Computed values

[GGA-PBE] LaSn₂Pb in P4/mmm: polycrystalline transverse sound velocity = 1.699 km/s, elastic Debye temperature θD = 184.0 K
[PET-OMAD-S (machine-learned potential)] Sn₃SiS₈ in C2: polycrystalline transverse sound velocity = 1.571 km/s, elastic Debye temperature θD = 174.8 K
[GFN1-xTB (tight binding)] In₂AlGaP₃As in Cm: polycrystalline transverse sound velocity = 2.459 km/s, elastic Debye temperature θD = 285.2 K
[GGA-PBE] MgTiO3 in C2/m: polycrystalline transverse sound velocity = 4.058 km/s, elastic Debye temperature θD = 591.3 K [observed: MgTiO3 (R-3): Debye temperature = 687 K (from elastic constants, from the density and sound velocities measured by Liebermann); MgTiO3 (ilmenite structure, R-3): transverse speed of sound = 4.49 km/s (polycrystal)]
[PET-OMat-S (machine-learned potential)] Pd₂PtNi₃Ge₂Si in Pm: polycrystalline transverse sound velocity = 2.114 km/s, elastic Debye temperature θD = 296.7 K
[GGA-PBE] B₂NP in P3m1: polycrystalline transverse sound velocity = 7.700 km/s, elastic Debye temperature θD = 1219 K
[PET-MAD-S 1.6 (machine-learned potential)] Zn₈Se₂Te₃S₃ in Pm: polycrystalline transverse sound velocity = 2.378 km/s, elastic Debye temperature θD = 275.6 K
[PET-OMat-S (machine-learned potential)] Ca4Si5Ge3 in R3m: polycrystalline transverse sound velocity = 3.675 km/s, elastic Debye temperature θD = 422.8 K
[PET-MAD-S 1.6 (machine-learned potential)] Ta₃NbP₄ in C2: polycrystalline transverse sound velocity = 3.148 km/s, elastic Debye temperature θD = 415.1 K
[GGA-PBE] Ta4Si3C in Pm-3m: polycrystalline transverse sound velocity = 2.866 km/s, elastic Debye temperature θD = 380.6 K
[MACE-MPA-0 (machine-learned potential)] Ga₂AlAs₃ in Cc: polycrystalline transverse sound velocity = 2.680 km/s, elastic Debye temperature θD = 310.6 K
[PET-OMat-S (machine-learned potential)] K₄NiPdAs₄ in C2/m: polycrystalline transverse sound velocity = 1.733 km/s, elastic Debye temperature θD = 188.1 K